DFT results

pre-perovskite TiPbO3, under biaxial strain of +0.75% in the (001) plane / PET-MAD-S 1.6 (machine-learned potential) / mean atomic volume: 15 Å³/atom; vs lab value: unstrained TiPbO3 (I4/m): volume 14.65 Å³/atom (293 K, diffraction)
AgNaClI (space group P4/mmm) / DFT (PBEsol) / mean atomic volume: 26 Å³/atom
PdCoFe (space group P3m1), -1% axial strain in the [0001] direction / MACE-MPA-0 (machine-learned potential) / mean atomic volume: 13 Å³/atom
Ga2AlN3 (space group P63mc) / PET-MAD-S 1.6 (machine-learned potential) / mean atomic volume: 11 Å³/atom
Nb3Ni2K3O12 (space group P31m) / PBE+U / mean atomic volume: 16 Å³/atom
InAl3N4 (space group Cm) / DFT (PBEsol) / mean atomic volume: 12 Å³/atom
MnCdSSe (space group P3m1), non-spin-polarized / DFT (PBE) / mean atomic volume: 22 Å³/atom
C11b NbSi2 (space group I4/mmm), under biaxial strain of +0.5% in the (001) plane / PET-OMat-S (machine-learned potential) / mean atomic volume: 15 Å³/atom; vs lab value: unstrained NbSi2 (P6222): volume 14.60 Å³/atom (diffraction)